DFT results

crystal; symmetry; experiment; functional; volume [Å³ per atom]
CaCN2; R-3m; volume 14.54 Å³/atom (diffraction); optB86b-vdW; 14